Calculated properties

| formula | space group | case | functional | remark | result | expt. |
|---|---|---|---|---|---|---|
| AgAuS | Cmcm | - | PBEsol | without LO-TO splitting | maximum zone-center phonon frequency (no LO-TO splitting) 289 1/cm | - |
| In2NAs | P3m1 | - | LDA | - | electronic DOS in a window of about ±0.2 eV centered on the Fermi energy 0.177 states/eV per atom | - |
| ZrTi$_{2}$Cr$_{2}$N$_{5}$ | R3m | uniaxial strain ∥ [0001]: +2% | PBE | - | net magnetic moment μ 0.45 μB/atom | - |
| C14 Be$_{2}$Cr | - | (10-10) in-plane biaxial strain of -2.4% | MACE-MPA-0 (machine-learned potential) | - | average volume per atom 8.4 Å3/atom | - |
| pyrite-type MgTe2 | Pa-3 | +3% biaxial strain in the (111) plane, other dimensions held | LDA | doubtful | directional harmonic mean hole mass ⟨1/m$_{h}$*⟩⁻¹ 0.461 m_0 | - |
| Cd3ZnTe2Se2 | Cmm2 | +1% biaxial strain in the (010) plane | PBE0@PBE | - | theoretical lowest direct band-gap energy E$_{dir}$ 1.895 eV | - |
| CdMnTe2 | Cm | - | PBEsol | - | formation energy per atom -0.16 eV atom⁻¹ | - |
| rock salt LiCl | - | (001) in-plane biaxial strain of +1% | r²SCAN | - | ε$_{s}$ 13.4 | unstrained LiCl (Fm-3m): static permittivity = 11.95 (tabulated) |
| Al$_{3}$Au | Pm-3m | - | LDA | - | lowest zone-center optical phonon frequency (negative if imaginary) 80.59 1/cm | - |
| Al$_{2}$O$_{3}$ | Cmc2$_{1}$ | - | PBEsol | - | average volume per atom 13.3 Å3/atom | Al2O3 (R-3c): volume = 8.48 Å³/atom (diffraction) |
| GaAlPSb | P3m1 | - | PBEsol | - | unit-cell parameter a 4.082 Å; unit cell dimension c 6.764 Å; D$_{calc}$ 4.243 g cm⁻³; mean nearest-neighbor separation 2.446 Å; minimum first-shell distance around P 2.373 Å; longest P–neighbour distance in the first coordination sphere 2.458 Å | - |
| Ti$_{3}$TaNb$_{2}$C$_{6}$ | P2/m | strained +4.5% in shear between [100] and [001] | r²SCAN | - | theoretical band gap E$_{g}$ 0.00 eV | - |
| MgLu | Pm-3m | at the lattice parameters of MgDy | PBE | - | theoretical band gap E$_{g}$ 0.00 eV | - |
| Ge$_{7}$C | R3 | - | GFN1-xTB (tight binding) | - | single-crystal elastic constant C33 111.8 GPa; single-crystal elastic constant C44 35.20 GPa | - |
| LaOI | P4/nmm | - | r²SCAN | - | directional harmonic mean hole mass ⟨1/m$_{h}$*⟩⁻¹ 0.716 m_0 | - |
| CdGeP$_{2}$ | P-4m2 | at 2 GPa | MACE-MPA-0 (machine-learned potential) | without LO-TO splitting | maximum zone-center phonon frequency (no LO-TO splitting) 332 1/cm | - |
| HfTi2Ni2Si3 | Pm | +3% biaxial strain in the (001) plane | rSCAN | - | average volume per atom 14.6 Å3/atom | - |
| WTaFe$_{2}$ | Fm-3m | - | r²SCAN | - | electronic DOS in a window of about ±0.2 eV centered on the Fermi energy 0.796 states/eV per atom; average v$_{F}$ 2.785 10⁵ m/s; spin polarisation near the Fermi level 54.57 %; G$_{VRH}$ 75.19 GPa; E$_{VRH}$ 203.3 GPa; single-crystal elastic constant C11 311.1 GPa | - |
| MgO | F-43m | - | rSCAN | - | average volume per atom 11.9 Å3/atom | MgO (Fm-3m): volume = 9.34 Å³/atom (diffraction) |
| AgYO$_{2}$ | P6$_{3}$/mmc | (11-20) in-plane biaxial strain of -0.5% | PBEsol | without LO-TO splitting | maximum zone-center phonon frequency (no LO-TO splitting) 662 1/cm | - |
| calcite-type InBO$_{3}$ | R-3c | (0001) in-plane biaxial strain of -1.5% | PBEsol | - | strain component in the direction normal to (0001) 1.899 % | - |
| CoAuAg$_{2}$ | Pmm2 | AFM stacking of FM (100) layers | PBEsol | - | average volume per atom 15.3 Å3/atom | - |
| TiRuCN | R3m | - | r²SCAN | - | formation energy per atom -0.56 eV atom⁻¹ | - |
| Hg$_{3}$PAs | P-6m2 | - | optB88-vdW | - | electronic DOS in a window of about ±0.2 eV centered on the Fermi energy 0.335 states/eV per atom | - |
| KLaZr2O6 | Pmm2 | - | r²SCAN | - | theoretical band gap E$_{g}$ 3.80 eV | - |
| BiVN$_{2}$Br$_{2}$ | Amm2 | - | r2SCAN+rVV10 | doubtful: it includes the strain energy of another functional's geometry | formation energy per atom 0.43 eV atom⁻¹ | - |
| ZrHf$_{3}$O$_{8}$ | Cmmm | - | LDA | - | effective mass of electrons 0.83 m_0 | - |
| Zn$_{2}$SSe | P3m1 | uniaxial strain ∥ [11-20]: -1.5% | r²SCAN | - | directional harmonic mean hole mass ⟨1/m$_{h}$*⟩⁻¹ 0.429 m_0; energy relative to the unstrained structure 1.412 meV/atom; σ (uniaxial, tension positive) -1.366 GPa | - |
| La$_{3}$Ag$_{3}$Si$_{2}$Ge | P-6 | (0001) in-plane biaxial strain of +1% | PBEsol | - | energy relative to the unstrained structure 1.437 meV/atom; half-trace of the in-plane stress tensor (compression negative) 1.097 GPa | - |
| NbW$_{2}$MoSi$_{8}$ | Cmmm | biaxially strained by +3% in the (100) plane, cell otherwise fixed | r²SCAN | - | mean nearest-neighbor separation 2.644 Å; minimum first-shell distance around Si 2.642 Å; longest Si–neighbour distance in the first coordination sphere 2.739 Å | - |
| alpha-Li$_{3}$N | - | uniaxial strain ∥ [0001]: +0.5% | PBEsol | doubtful | lowest zone-center optical phonon frequency (negative if imaginary) -98.27 1/cm; mean electronic dielectric constant ε$_{∞}$ 5.987; mean long-wavelength refractive index 2.447 | unstrained Li3N (P6/mmm): refractive index = 2.12 (at 589 nm, only one index listed) |
| WMoSe$_{2}$Te$_{2}$ | P3m1 | strained +6.75% in shear between [11-20] and [0001] | PBE+D3(BJ) | - | mean nearest-neighbor separation 2.593 Å; minimum first-shell distance around Se 2.532 Å; longest Se–neighbour distance in the first coordination sphere 2.551 Å | - |